tetragonal HfIr [P4/mmm]; SevenNet-l3i5 (machine-learned potential); heat of formation -0.90 eV per atom [observed: HfIr (phase not stated): formation enthalpy = -196.1 kJ/mol (crystal structure not reported)]
monoclinic MoAs2 [C2/m]; AM05; near-Fermi-level density of states (DOS, window half-width ≈ 0.2 eV) 0.363 states/eV per atom
rhombohedral Y2RuNi3 [R-3m]; r2SCAN; lowest ω_opt(Γ) (< 0 if imaginary) 106.5 cm-1
monoclinic CaAl2O4 [P21/m]; rigid-ion Morse (force field); atomic volume 10.2 A^3/atom [observed: CaAl2O4 (P21/c): volume = 12.76 Å³/atom (diffraction)]
tetragonal Cs2ZnSiTe4 [I-42m]; r2SCAN; atomic volume 37.5 A^3/atom
tetragonal Mg2Rh4GaSi [P4/mmm]; WC (remark: doubtful: it includes the strain energy of another functional's geometry); heat of formation -0.75 eV per atom
Ba4SSe3 [Cmmm], +2.4% biaxial strain in the (100) plane; r2SCAN; lattice constant a 9.170 Å; lattice constant b 13.50 Å; lattice parameter c 4.773 Å; density ρ 4.599 g/cm^3; average nearest-neighbour interatomic distance 3.301 Å; shortest Ba nearest-neighbour distance 3.276 Å
triclinic Cd2Mg3ZnTe6 [P1]; PBEsol+D3; electron effective mass m* 0.13 mₑ
AuAlSe2 [I-42d]; TASK; calculated lowest direct band-gap energy E_dir 1.306 eV
orthorhombic BeZn3SeTeS2 [Pmm2]; r2SCAN (remark: without LO-TO splitting); top zone-centre optical mode 497 cm-1
tetragonal AgGa2AsS2 [I-4m2]; HISS; calculated bandgap 1.71 eV
YIr2Sn [I4/mmm]; optB88-vdW; heat of formation -0.45 eV per atom